DFT results

| Crystal | Space group | System | lab value | Method | Remark | Result |
|---|---|---|---|---|---|---|
| Y2SnC | R-3m | - | - | DFT-LDA | - | calculated band-gap energy 0.0 eV |
| cubic RhGe$_2$ | Fm$\bar{3}$m | lattice fixed to that of RhSn$_2$ | - | HSE | - | calculated band-gap energy 0.0 eV |
| rhombohedral NaAlSe$_2$ | R$\bar{3}$m | - | NaAlSe2 (C2/c): volume 24.88 Å³/atom (diffraction) | r²SCAN | - | cell volume per atom 21 Å³ per atom |
| monoclinic InGaSTe | Pm | +1% (001) biaxial strain | - | HSE | - | calculated lowest direct band-gap energy E$_{dir}$ 1.823 eV |
| triclinic ZnGa$_2$STe$_2$Se | P1 | - | - | GGA-PBEsol | - | electron band mass 0.21 m₀ |
| Zn4GaAl | Pmmm | - | - | r²SCAN | - | E$_f$ 0.1 eV atom⁻¹ |
| monoclinic V$_2$Al$_3$ | C2/m | under uniaxial strain of -2% in the [001] direction | - | HSE | - | softest optical mode frequency at q = 0 (negative if unstable) 199.4 cm^-1 |
| tetragonal Hg$_2$SnGeP$_4$ | I$\bar{4}$ | - | - | HSE | - | cell volume per atom 24 Å³ per atom |
| pyrite-type ruthenia | - | - | RuO2 (P42/mnm): volume 10.46 Å³/atom (diffraction) | DFT-LDA | - | cell volume per atom 9 Å³ per atom |
| tetragonal La$_2$AlCd | P4/mmm | lattice fixed to that of La$_2$InCd | - | r²SCAN | - | density of states N(E) averaged over approximately E$_F$ ± 0.2 eV 0.702 states/eV per atom; mean Fermi velocity ⟨v$_F$⟩ 3.028 10⁵ m/s |
| TiTa2Mo | P4/mmm | - | - | r²SCAN | - | ρ$_{0λ}$ within the basal plane 5.225 10⁻¹⁶ Ω m²; out-of-plane (c-axis) ρλ product 9.612 10⁻¹⁶ Ω m² |
| tetragonal Ba$_4$Se$_3$Te | I4/mmm | - | - | r²SCAN | - | low-frequency dielectric constant 13 |
| orthorhombic Ca$_4$Ag$_3$AuSb$_4$ | Imm2 | - | - | DFT-LDA | doubtful: it includes the strain energy of another functional's geometry | E$_f$ -0.7 eV atom⁻¹ |
| monoclinic Na$_2$HgSiSeTe$_3$ | Cm | - | - | PET-OMat-S (machine-learned potential) | - | bulk modulus B 18 GPa |
| Nb3Ti2Mo | Amm2 | on the lattice of Nb3W2Mo | - | r2SCAN+D3(BJ) | - | density of states N(E) averaged over approximately E$_F$ ± 0.2 eV 1.493 states/eV per atom |
| monoclinic Ga$_3$BNP$_3$ | Cm | - | - | r²SCAN | - | softest optical mode frequency at q = 0 (negative if unstable) 89.84 cm^-1 |
| TaTi3CN3 | P-6m2 | - | - | optB86b-vdW | doubtful: it includes the strain energy of another functional's geometry | E$_f$ -1.4 eV atom⁻¹ |
| monoclinic AgAu$_2$ | C2/m | - | - | SevenNet-l3i5 (machine-learned potential) | - | cell volume per atom 18 Å³ per atom |
| tetragonal Ti$_2$NiGa | P4/mmm | - | - | r²SCAN | - | phonon resistivity ρ$_{ph}$ perpendicular to c at T = 300 K 36.35 μΩ·cm; phonon-induced electrical resistivity in the c direction at 300 K 27.01 μΩ·cm; electron-phonon coupling constant λ 0.456; electronic mean free path at T = 300 K 3.994 nm |
| hexagonal VRu$_3$ | P6$_3$/mmc | - | - | MS-B86bl | - | density of states N(E) averaged over approximately E$_F$ ± 0.2 eV 1.353 states/eV per atom |
| tetragonal Ru$_2$Ga$_3$ | I4/mmm | under uniaxial strain of +0.75% in the [100] direction | - | MACE-MPA-0 (machine-learned potential) | - | softest optical mode frequency at q = 0 (negative if unstable) 95.28 cm^-1 |
| AlGaTe5 | I-4 | - | - | r²SCAN | - | low-frequency dielectric constant 20 |
| triclinic Cd$_2$Mg$_3$ZnS$_2$Se$_4$ | P1 | - | - | GGA-PBEsol | - | cell volume per atom 25 Å³ per atom |
| tetragonal Nb$_2$IrPt$_5$ | I4/mmm | under uniaxial strain of -3% in the [100] direction, other dimensions fixed | - | HSE | - | density of states N(E) averaged over approximately E$_F$ ± 0.2 eV 0.670 states/eV per atom; E(ε) − E(0) 22.28 meV atom⁻¹; uniaxial tensile stress (negative in compression) -16.66 GPa |